Calculated properties

NbMoC2 (space group #25) (+1% biaxial strain parallel to (001), zero out-of-plane strain) was studied in LDA, where its theoretical energy gap equals 0.0 eV. Within PBEsol, MnIrGa2 (space group #123) is found to have a formation enthalpy of -0.3 eV/atom. Na2Hf3Cl8 (space group R3m) (+1.5% biaxial strain in the (11-20) plane) was studied in r2SCAN, where its perpendicular strain ε⊥ along the (11-20) normal equals -0.846 %. Within PET-OMat-S (machine-learned potential), GeBiSbTe4 (space group #12) (biaxial ε∥ = -1%, (001) plane) is found to have an energy difference ΔE with respect to the unstrained lattice of 0.908 meV per atom and an average in-plane normal stress (+ tensile, − compressive) of -0.465 GPa. A free-standing 2D crystal of In2SeS (in-plane uniaxial ε = +4%, ⊥ shortest lattice translation) was studied in r2SCAN, where its ionisation energy equals 6.3 eV. MoAl5 (space group #182) (uniaxially strained by +2% along [0001], zero transverse strain) was studied in EAM (force field), where its energy difference ΔE with respect to the unstrained lattice equals 2.078 meV per atom and its uniaxial stress (+ tensile, − compressive) equals 1.897 GPa. In the lab, LiTaO3 (R3c) shows a volume of 10.57 Å³/atom (293 K, diffraction). paraelectric LiTaO3 was studied in r2SCAN, where its cell volume per atom equals 11 A^3/atom. Within PET-OMat-S (machine-learned potential), Zn2SnGeN4 (space group #7) (+1% axial strain in the [100] direction) is found to have an energy difference ΔE with respect to the unstrained lattice of 1.017 meV per atom and a uniaxial stress (+ tensile, − compressive) of 2.532 GPa. Ni3Cd3AlAs (space group #25) (at 2.5 GPa) was studied in PBE, where its N(E) within ~0.2 eV of EF equals 0.394 states/eV per atom. Experiment gives unstrained BaTiO3 (Pm-3m) a band gap of 3.41 eV (thermal gap from high-temperature equilibrium conductivity (above 600 C), conductivity minimum vs PO2). cubic BaTiO3 (space group #221) (biaxial ε∥ = -1%, (001) plane) was studied in B3LYP, where its theoretical energy gap equals 3.3 eV. BaNbMnSb2 (space group #119) was studied in PBEsol, where its N(E) within ~0.2 eV of EF equals 0.572 states/eV per atom, its spin polarization near the Fermi level equals -29.37 % and its largest atomic spin magnetic moment equals 3.007 μB. Ti2GeSi3 (space group C2) was studied in PBEsol, where its distance from germanium to the closest atom in its first coordination shell equals 2.551 Å and its longest center-to-vertex distance in the Ge coordination polyhedron equals 2.793 Å. Within PW91, B12PbSn (space group #123) (at 12 GPa) (remark: doubtful) is found to have an effective mass of electrons of 0.26 m_e. Within PBE+D4, a free-standing 2D crystal of In4TeSe2S (remark: doubtful) is found to have an ionisation energy of 5.5 eV. Within optB88-vdW, GeSi2O6 (space group #21) (+2% biaxial strain parallel to (100), zero out-of-plane strain) is found to have a theoretical smallest direct gap of 4.160 eV. Zn2AsBr (space group P3m1) was studied in PBEsol, where its formation enthalpy equals -0.3 eV/atom.